Computed values

When MgZr3C2N2 in P4/mmm is calculated with r²SCAN, the average volume per atom is 12.3 Å3/atom.
When Mo3GaSi5 in Fmm2 is calculated with r²SCAN, the formation energy from the elements is -0.38 eV per atom.
When NbPt in Pmma is calculated with r²SCAN, the net magnetic moment μ is 0.00 μB/atom.
When a (10-11)-oriented surface of FeMoN2 in P6_3/mmc is calculated with r²SCAN, the surface energy per unit area is 2.37 J/m².
We ran HSE06+D3 on Au4InSb4P8F47 in P1 and found that its calculated minimum direct band gap is 2.94 eV and its density is 3.92 g/cc.
We ran HSE06 on BaZn2N2 in P-3m1 and found that its calculated VBM–CBM gap is 1.82 eV.
We ran r²SCAN+rVV10 on the (30-1) surface of K7Sc8SbSe18 in C2/m and found that its surface energy per unit area is 0.44 J/m².
When β-Bi2O3 is calculated with HSE06, the calculated minimum direct band gap is 2.86 eV, the density is 8.74 g/cc and the formation energy ΔEcp relative to the most competing phases is 12 meV/atom. In the lab, it shows a band gap of 2.58 eV (β, tetragonal) and a density of 9.17 g/cm³ (β, metastable phase).
We ran r²SCAN, Reuss's bound at 300 K on Mg3Ni3Al2 in P4/mmm and found that its r2SCAN-calculated K_Reuss at 300 K is 77.8 GPa.
We ran r²SCAN on the (110) surface of Fe3B4 in Immm and found that its surface energy per unit area is 2.08 J/m².
We ran r²SCAN+rVV10 on InTaO2 in P63/mmc and found that its shear modulus μ is 68 GPa and its Young's modulus is 173 GPa.
When Th5N6F2 in R-3m is calculated with r²SCAN, the average volume per atom is 16.4 Å3/atom.
When YCu31O48 in R3 is calculated with r²SCAN+U, the density is 6.13 g/cc and the formation energy ΔEcp relative to the most competing phases is 185 meV/atom.
When Sn3Ta7O20 in C2/c is calculated with r²SCAN, the incompressibility is 129 GPa.
When Ca2Mo3O8 in R3m is calculated with HSE06 (on a learned potential's structures, which DFT didn't relax again where its forces were small, with any size correction from that potential's own relaxations, and in HSE06's lattice), the HSE06 migration barrier of interstitial Cu along the lowest-energy path is 2.32 eV.
We ran PBEsol on C54 TiSi2 and found that its shear modulus μ is 121 GPa and its Young's modulus is 288 GPa. In experiments on it, the shear modulus is 116.9 GPa (single crystal, Hill average of Nakamura's measured elastic constants) and the Young's modulus is 264 GPa (293 K).
We ran r²SCAN+rVV10 on CsSc5Hf2Se6S6 in C2/m and found that its average volume per atom is 26.8 Å3/atom.
When Cd2ZnTe3 in Cc is calculated with r²SCAN+rVV10, the shear modulus μ is 17 GPa and the Young's modulus is 45 GPa.
We ran r²SCAN on a neutral Zn vacancy in Pd6Zn2Si in P-62m and found that its M_tot(with vacancy) − M_tot(pristine) is 0.00 Bohr magnetons.
When SrZnMn(PO4)2 in P-1 is calculated with r²SCAN+U, the shear modulus μ is 39 GPa and the Young's modulus is 102 GPa.
We ran r²SCAN+rVV10 on a (001)-oriented surface of RaNbO3 in Amm2 and found that its surface energy per unit area is 0.49 J/m².
We ran r²SCAN on CaTiN2 in Cmc2_1 and found that its average volume per atom is 13.8 Å3/atom. Experiment gives CaTiN2 (Pmmn) a volume of 13.41 Å³/atom (293 K, diffraction).
We ran r²SCAN+rVV10 on Ag2Te2S in C2/m and found that its density is 6.25 g/cc, its formation energy ΔEcp relative to the most competing phases is 72 meV/atom, its E_coh is 2.88 eV per atom and its D(EF) is 0.38 per eV per atom.
When CrTi4N5 in C2/m is calculated with r²SCAN, the maximum atomic magnetic moment μ_max is 2.20 Bohr magnetons, the volume magnetization μ0M is 0.00 T, the magnitude of the spin polarisation of the Fermi-level density of states is 0.00 % and the energetic preference for ferromagnetism over the lowest-lying alternative ordering is -41 meV per magnetic atom.